Task: estimate the PBEsol on HSE06 bands+SOC result for wurtzite InN in P63mc.
Answer: electron mobility at 300 K (mean over directions) 5284 cm²/(V s), electron mobility at 300 K (in the basal plane) 5492 cm²/(V s), electron mobility at 300 K (along c) 4868 cm²/(V s), electron mobility at 300 K (in the strained plane, on average) 5492 cm²/(V s), electron mobility at 300 K (normal to the strained plane) 4868 cm²/(V s) and hole mobility at 300 K (mean over directions) 50.99 cm²/(V s)
Measurements on it find an electron mobility of 3200 cm²/(V s) (wurtzite, 298 K, low doping), an electron mobility of 3200 cm²/(V s) (wurtzite) and a hole mobility of 30 cm²/(V s) (wurtzite, 300 K).

Task: estimate the PBEsol on HSE06 bands+SOC result for wurtzite ZnO in P63mc (-1.5% biaxial strain in the (0001) plane).
Answer: electron mobility at 300 K (mean over directions) 312.2 cm²/(V s), electron mobility at 300 K (in the strained plane, on average) 326.1 cm²/(V s) and electron mobility at 300 K (normal to the strained plane) 284.5 cm²/(V s)
In experiments on unstrained ZnO (adamantine, P63mc), the electron mobility is 200 cm²/(V s) (300 K, Hall mobility).

Q: What does PBEsol on HSE06 bands+SOC give for Li3As in Fm-3m?
A: The electron mobility at 300 K (mean over directions) is 105.8 cm²/(V s) and the hole mobility at 300 K (mean over directions) is 53.32 cm²/(V s).

Task: estimate the PBEsol on HSE06 bands+SOC result for alpha-AlH3 (+1% equibiaxial strain in (10-10)).
Answer: electron mobility at 300 K (mean over directions) 643.8 cm²/(V s), electron mobility at 300 K (in the strained plane, on average) 745.5 cm²/(V s) and electron mobility at 300 K (normal to the strained plane) 440.3 cm²/(V s)

Task: estimate the PBEsol on HSE06 bands+SOC result for wurtzite ZnS in P63mc (at 4 GPa).
Answer: electron mobility at 300 K (mean over directions) 501.6 cm²/(V s), electron mobility at 300 K (in the basal plane) 498.7 cm²/(V s), electron mobility at 300 K (along c) 507.4 cm²/(V s), hole mobility at 300 K (mean over directions) 50.44 cm²/(V s), hole mobility at 300 K (in the basal plane) 57.26 cm²/(V s) and hole mobility at 300 K (along c) 36.81 cm²/(V s)
Experimentally, ZnS (cubic, -43m, F-43m) has an electron mobility of 165 cm²/(V s) (300 K, undoped). Experimentally, ZnS (phase not stated) at ambient pressure has a hole mobility of 10 cm²/(V s) (300 K, high purity). Experimentally, ZnS (wurtzite, P63mc) at ambient pressure has an electron mobility of 165 cm²/(V s) (along c, drift mobility). Experimentally, ZnS (α, wurtzite, P63mc) at ambient pressure has an electron mobility of 165 cm²/(V s) (in the basal plane). Experimentally, ZnS (β, zincblende, F-43m) at ambient pressure has a hole mobility of 10 cm²/(V s).

Task: estimate the PBEsol on HSE06 bands+SOC result for antifluorite Na2Se in Fm-3m.
Answer: electron mobility at 300 K (mean over directions) 103.6 cm²/(V s), electron mobility at 300 K (in the strained plane, on average) 103.6 cm²/(V s) and electron mobility at 300 K (normal to the strained plane) 103.6 cm²/(V s)

Q: What does PBEsol on HSE06 bands+SOC give for tetragonal Sr2ZnN2 in I4/mmm?
A: The electron mobility at 300 K (mean over directions) is 83.86 cm²/(V s), the electron mobility at 300 K (in the basal plane) is 55.09 cm²/(V s) and the electron mobility at 300 K (along c) is 141.4 cm²/(V s).

Task: estimate the PBEsol on HSE06 bands+SOC result for wurtzite BP (+2.4% equibiaxial strain in (11-20)) (remark: doubtful).
Answer: electron mobility at 300 K (mean over directions) 2371 cm²/(V s), electron mobility at 300 K (in the strained plane, on average) 2583 cm²/(V s), electron mobility at 300 K (normal to the strained plane) 1945 cm²/(V s), hole mobility at 300 K (mean over directions) 3335 cm²/(V s) and hole mobility at 300 K (in the strained plane, on average) 2068 cm²/(V s)
As measured, unstrained BP (F-43m) has an electron mobility of 40 cm²/(V s) (300 K) and a hole mobility of 70 cm²/(V s) (300 K).

Q: What does PBEsol on HSE06 bands+SOC give for rhombohedral ordered ZnS0.5Te0.5 in R3m (-0.5% strain applied along the [0001] axis)?
A: The electron mobility at 300 K (mean over directions) is 481.9 cm²/(V s), the electron mobility at 300 K (along the stress) is 502.9 cm²/(V s), the electron mobility at 300 K (across the stress, on average) is 471.4 cm²/(V s), the hole mobility at 300 K (mean over directions) is 189.0 cm²/(V s), the hole mobility at 300 K (along the stress) is 40.85 cm²/(V s) and the hole mobility at 300 K (across the stress, on average) is 263.1 cm²/(V s).

Q: What does PBEsol on HSE06 bands+SOC give for cubic KMgH3 in Pm-3m?
A: The electron mobility at 300 K (mean over directions) is 885.4 cm²/(V s), the electron mobility at 300 K (along the stress) is 885.4 cm²/(V s), the electron mobility at 300 K (across the stress, on average) is 885.4 cm²/(V s), the hole mobility at 300 K (mean over directions) is 197.8 cm²/(V s), the hole mobility at 300 K (along the stress) is 197.8 cm²/(V s) and the hole mobility at 300 K (across the stress, on average) is 197.8 cm²/(V s).

Q: What does PBEsol on HSE06 bands+SOC give for 1T-SnS2 (+0.8% equibiaxial strain in (0001))?
A: The electron mobility at 300 K (mean over directions) is 75.85 cm²/(V s), the electron mobility at 300 K (in the strained plane, on average) is 79.42 cm²/(V s), the electron mobility at 300 K (normal to the strained plane) is 68.72 cm²/(V s), the hole mobility at 300 K (mean over directions) is 19.61 cm²/(V s), the hole mobility at 300 K (in the strained plane, on average) is 6.176 cm²/(V s) and the hole mobility at 300 K (normal to the strained plane) is 46.46 cm²/(V s).
When SnS2 (P-3m1) is measured, the electron mobility is 18 cm²/(V s) (Hall mobility, n-type).

Task: estimate the PBEsol on HSE06 bands+SOC result for CdTe.
Answer: electron mobility at 300 K (mean over directions) 1291 cm²/(V s) and hole mobility at 300 K (mean over directions) 102.8 cm²/(V s)
As measured, it has an electron mobility of 1050 cm²/(V s) (300 K, low field) and a hole mobility of 100 cm²/(V s) (295 K).

Task: estimate the PBEsol on HSE06 bands+SOC result for rock-salt SrSe in Fm-3m.
Answer: electron mobility at 300 K (mean over directions) 53.58 cm²/(V s)

Q: What does PBEsol on HSE06 bands+SOC give for beta-BeO?
A: The electron mobility at 300 K (mean over directions) is 449.7 cm²/(V s), the electron mobility at 300 K (in the basal plane) is 420.6 cm²/(V s) and the electron mobility at 300 K (along c) is 507.8 cm²/(V s).

Q: What does PBEsol on HSE06 bands+SOC give for GaAlP2 in P3m1 (+1% biaxial strain in the (0001) plane)?
A: The electron mobility at 300 K (mean over directions) is 322.9 cm²/(V s), the electron mobility at 300 K (in the strained plane, on average) is 336.3 cm²/(V s), the electron mobility at 300 K (normal to the strained plane) is 296.0 cm²/(V s), the hole mobility at 300 K (mean over directions) is 139.9 cm²/(V s), the hole mobility at 300 K (in the strained plane, on average) is 154.0 cm²/(V s) and the hole mobility at 300 K (normal to the strained plane) is 111.6 cm²/(V s).

Task: estimate the PBEsol on HSE06 bands+SOC result for 3C-SiC in F-43m (+1% equibiaxial strain in (110)).
Answer: electron mobility at 300 K (mean over directions) 1966 cm²/(V s), electron mobility at 300 K (in the strained plane, on average) 2092 cm²/(V s), electron mobility at 300 K (normal to the strained plane) 1715 cm²/(V s), hole mobility at 300 K (mean over directions) 320.9 cm²/(V s), hole mobility at 300 K (in the strained plane, on average) 153.4 cm²/(V s) and hole mobility at 300 K (normal to the strained plane) 656.0 cm²/(V s)
Experiment gives unstrained SiC (3C, F-43m) a hole mobility of 40 cm²/(V s) (300 K, maximum). Experiment gives unstrained SiC (F-43m) an electron mobility of 800 cm²/(V s) (295 K, Hall mobility).

Q: What does PBEsol on HSE06 bands+SOC give for trigonal ordered Mg0.5Zn0.5O in P3m1?
A: The electron mobility at 300 K (mean over directions) is 182.6 cm²/(V s), the electron mobility at 300 K (in the basal plane) is 205.4 cm²/(V s), the electron mobility at 300 K (along c) is 136.8 cm²/(V s), the electron mobility at 300 K (in the strained plane, on average) is 205.4 cm²/(V s) and the electron mobility at 300 K (normal to the strained plane) is 136.8 cm²/(V s).

Q: What does PBEsol on HSE06 bands+SOC give for rhombohedral ordered Cd0.5Mg0.5S in R3m?
A: The electron mobility at 300 K (mean over directions) is 269.7 cm²/(V s), the electron mobility at 300 K (in the basal plane) is 274.2 cm²/(V s), the electron mobility at 300 K (along c) is 260.7 cm²/(V s), the hole mobility at 300 K (mean over directions) is 19.83 cm²/(V s), the hole mobility at 300 K (in the basal plane) is 26.75 cm²/(V s) and the hole mobility at 300 K (along c) is 5.979 cm²/(V s).

Q: What does PBEsol on HSE06 bands+SOC give for tetragonal ordered Ge0.5Si0.5C in P-4m2 (+0.5% strain applied along the [001] axis) (remark: doubtful)?
A: The electron mobility at 300 K (mean over directions) is 1315 cm²/(V s), the electron mobility at 300 K (along the stress) is 1962 cm²/(V s), the electron mobility at 300 K (across the stress, on average) is 991.2 cm²/(V s), the hole mobility at 300 K (mean over directions) is 384.1 cm²/(V s), the hole mobility at 300 K (along the stress) is 378.1 cm²/(V s) and the hole mobility at 300 K (across the stress, on average) is 387.1 cm²/(V s).

Task: estimate the PBEsol on HSE06 bands+SOC result for trigonal AlBN2 in P3m1 (-2.4% equibiaxial strain in (10-10)).
Answer: electron mobility at 300 K (mean over directions) 104.8 cm²/(V s), electron mobility at 300 K (in the strained plane, on average) 124.8 cm²/(V s) and electron mobility at 300 K (normal to the strained plane) 64.79 cm²/(V s)

Task: estimate the PBEsol on HSE06 bands+SOC result for ZnTe (-0.5% equibiaxial strain in (110)).
Answer: electron mobility at 300 K (mean over directions) 1450 cm²/(V s), electron mobility at 300 K (in the strained plane, on average) 1440 cm²/(V s), electron mobility at 300 K (normal to the strained plane) 1469 cm²/(V s), hole mobility at 300 K (mean over directions) 190.4 cm²/(V s), hole mobility at 300 K (in the strained plane, on average) 218.3 cm²/(V s) and hole mobility at 300 K (normal to the strained plane) 134.5 cm²/(V s)
In the lab, unstrained ZnTe (F-43m) shows an electron mobility of 340 cm²/(V s) (298 K). In the lab, unstrained ZnTe (zinc blende, F-43m) shows a hole mobility of 100 cm²/(V s) (approximate).

Task: estimate the PBEsol on HSE06 bands+SOC result for cubic Na2Te in Fm-3m (at p = 6 GPa).
Answer: electron mobility at 300 K (mean over directions) 243.0 cm²/(V s) and hole mobility at 300 K (mean over directions) 11.80 cm²/(V s)

Task: estimate the PBEsol on HSE06 bands+SOC result for Al2PAs in P-4m2 (+3% biaxial strain in the (001) plane) (remark: doubtful).
Answer: electron mobility at 300 K (mean over directions) 426.7 cm²/(V s), electron mobility at 300 K (in the strained plane, on average) 526.2 cm²/(V s), electron mobility at 300 K (normal to the strained plane) 227.8 cm²/(V s), hole mobility at 300 K (mean over directions) 338.0 cm²/(V s) and hole mobility at 300 K (normal to the strained plane) 492.6 cm²/(V s)

Task: estimate the PBEsol on HSE06 bands+SOC result for rhombohedral ordered In0.5Al0.5N in R-3m ([1-100]–[0001] shear strain: +3.38%).
Answer: electron mobility at 300 K (mean over directions) 511.3 cm²/(V s) and hole mobility at 300 K (mean over directions) 83.97 cm²/(V s)